Calculated properties

| Crystal | Symmetry | Case | Theory | Remark | Result | experiment |
|---|---|---|---|---|---|---|
| Sr3Lu4O9 | R3 | - | HSE06 hybrid DFT | - | calculated direct band gap 4.96 eV | - |
| TiGeSi | Cmcm | - | r2SCAN meta-GGA | - | width of the photon-energy interval showing hyperbolic behaviour 0.00 eV; CIELAB chroma 1; lightness L* 76.7; a* 1; b* 0.0; lowest principal plasma energy 2.00 eV | - |
| PdPt4 | Immm | H in an interstitial position | r2SCAN meta-GGA | - | Eb of one added H atom -0.25 eV; relaxation volume Ω_rel of an interstitial hydrogen atom 3.8 Å^3; change in total magnetic moment of the cell on adding one H atom -0.55 Bohr magnetons | - |
| PdTe5 | P-3m1 | - | r2SCAN, from the optical spectrum | - | intraband plasma frequency 4.06 eV | - |
| Ta4MoFe | P4/mmm | - | r2SCAN meta-GGA | - | bulk modulus B 219 GPa | - |
| Ag2GeTe2Se | Cmc21 | - | HSE06+D3 | - | calculated direct band gap 0.87 eV; mass density 6.18 g/cm³; decomposition energy ΔEd (compound minus competing phases) 70 meV/atom | - |
| CdAl4Sb4S | Cm | - | G0W0 with the Wannier-Mott model (from r2SCAN) | with the binding by the Wannier-Mott model | calculated G0W0+BSE optical gap 2.05 eV; energy of the lowest-lying direct excitonic state at the G₀W₀+BSE level 2.05 eV | - |
| Ho2SbO2 | I4/mmm | - | r2SCAN meta-GGA | - | ΔHf -3.03 eV per atom | - |
| CuHg2AlS4 | I-4 | - | B3LYP | - | magnetic moment 0.00 Bohr magnetons per atom | - |
| dicalcium cuprate (Ca2CuO3) | Immm | - | r2SCAN+U | - | phonon mean free path at 50% cumulative lattice thermal conductivity at 300 K (BTE, r2SCAN+U) 17.9 nm; Γ_4ph/Γ_total of heat-carrying phonons at 300 K (r2SCAN+U, BTE) 8.6 %; r2SCAN+U isotope effect P = κ_pure/κ_nat − 1 on the lattice thermal conductivity at 300 K 1.3 % | - |
| SrGeTeO6 | P312 | - | r2SCAN for the defects, against the other code's G0W0 band edges | - | p-type limit of EF − EV(G0W0) 2.61 eV | - |
| Y2AlGe2Si | Pnma | - | linear response in r2SCAN | - | λ 0.83 | - |
| Th4Ge3S | R-3m | - | r2SCAN+rVV10 | - | ΔHf -1.21 eV per atom | - |
| ScRuSn | I4/mmm | - | r2SCAN meta-GGA | - | intermediate principal plasma energy normalized to the largest 1; flat-surface absorptance averaged over the solar spectrum 50 %; visible light transmission (VLT) at 10 nm film thickness 17 %; −Re(ε)/Im(ε) at a wavelength of 250 nm 0.268; reflectivity at 250 nm 47 %; reflectivity difference ΔR between polarisations at λ = 250 nm 11 points | - |
| Ti3O3N2 | Cmcm | - | r2SCAN+rVV10 | - | volume per atom 11.3 Å³ per atom | - |
| GdIr2Ga2 | P4/nmm | - | Meep, on r2SCAN | - | contrast of the reticle's dense line/space pattern 96.7 %; reticle-induced offset in best focus between two pitches 6.3 nm | - |
| arsenopyrite-type rhodium diantimonide | - | - | r2SCAN meta-GGA | - | max. principal κL (300 K, BTE, r2SCAN) 17.82 W m-1 K-1; relative increase in r²SCAN κ_lat at T = 300 K on removing phonon-isotope scattering 1.19 % | - |
| AgCdAlTe3 | Cm | - | perturbation theory (r2SCAN) | - | ε_inf specified in the AMSET settings 7.7 | - |
| KZr5S8 | C2/m | - | r2SCAN meta-GGA | - | shear modulus of elasticity 32 GPa; Young's modulus (Y) 82 GPa | - |
| PtCrSbO6 | P42nm | - | r2SCAN+U | - | mass density 7.91 g/cm³; decomposition energy ΔEd (compound minus competing phases) 0 meV/atom | - |
| silica (SiO2) | P42/mnm | temperature: 300 | Boltzmann equation in PET-MAD, on a structure that the potential relaxed and DFT didn't | - | orientationally averaged κph at T = 300 K from the BTE with MLIP force constants 74.59 W m-1 K-1; κL along the highest-κL direction (BTE, MLIP, 300 K) 105.02 W m-1 K-1; lattice thermal conductivity along the least conductive direction at 300 K (BTE, machine-learned potential) 59.38 W m-1 K-1; κL,max/κL,min at 300 K (MLIP, BTE) 1.77; directionally averaged lattice thermal conductivity κL of the isotopically pure crystal at 300 K from the phonon BTE with an ML potential 76.08 W m-1 K-1; MLIP-BTE average phonon linewidth normalized by frequency at 300 K 0.51 % | thermal conductivity = 80 W/(m K) (single crystal, 295 K, time-domain thermoreflectance) |
| HfVO4 | C2/m | bands: r2scan, kelvin: 600 | r2SCAN+DMFT on the frontier bands at 600 K | - | instantaneous local magnetic moment along one axis from DMFT on the frontier bands 1 Bohr magnetons | - |
| Zr2Zn3Al | R-3m | - | r2SCAN meta-GGA | - | calculated electronic band gap 0.00 eV | - |
| Y3GaSe2 | C2/m | - | r2SCAN meta-GGA | - | bulk modulus B 68 GPa | - |